Computed values

A (0001)-oriented film of AuMg3 (thickness ≈ 8 Å, Hg substituted for the outermost Mg) was studied in LDA, where its work function φ equals 4.53 eV.

Within PET-OMat-S (machine-learned potential), orthorhombic CaSrGe (space group Pnma, #62) is found to have a volume of 31.0 Å^3/atom. Measurements on it find a volume of 30.77 Å³/atom (diffraction).

The (110) face of tetragonal AlCuCo (space group I4mm, #107) (10.0-Å-thick slab) was studied in r2SCAN (remark: doubtful: it includes the strain energy of another functional's geometry), where its surface energy per unit area equals 2.02 J/m².

Within PBEsol, InF3 (space group R-3c) (remark: doubtful) is found to have a unit-cell parameter a of 5.406 Å. When it is measured, a = 5.41, c = 14.377 Å (diffraction).

Within PET-MAD-S 1.6 (machine-learned potential), the (0001) face of hexagonal Zn3Sc (space group P63/mmc, #194) (6.6-Å-thick slab) is found to have a surface energy per unit area of 1.33 J/m².

Within vdW-DF-cx, a (10-10) film of TaW2 (about 8 Å thick ({211} on the underlying cubic axes), with Re for the outermost W) is found to have a density of electronic states g(E) within roughly 0.2 eV on either side of the Fermi level of 0.873 states/eV per atom.

Within PBEsol, the (100) surface of MgPb (space group C2/m) (5.5 Å film) (remark: doubtful) is found to have a nearest-neighbor distance averaged over all atoms of 3.163 Å and a minimum interatomic distance of 3.163 Å.

Ni_Mn in cubic perovskite potassium manganese fluoride (1 in every 8 substituted) was studied in PBEsol, where its unit-cell parameter a equals 4.138 Å, its mean dopant–neighbour distance over the 6 closest atoms equals 2.043 Å and its ΔV/V (per-atom volumes) equals -1.874 %.

CsRbSnI4Br2 (space group I-4m2) was studied in LDA, where its E_f equals -1.37 eV per atom.

Within PBEsol, P_i[0] in rhombohedral GaBPAs (space group R3m, #160) (supercell of 28 atoms) is found to have a largest atomic shift in the host crystal of 0.832 Å.

Pb_Ag in hexagonal silver oxide (space group P-3m1, #164) (1 in every 18 substituted) was studied in PET-OMat-S (machine-learned potential), where its ΔE_sub equals -1.80 eV.

Within PBE+D3, Sn_Ge[0] in trigonal Si3GeSn2 (space group P3m1, #156) (supercell of 24 atoms) is found to have a density of electronic states g(E) within roughly 0.4 eV on either side of the Fermi level of 0.045 states/eV per atom.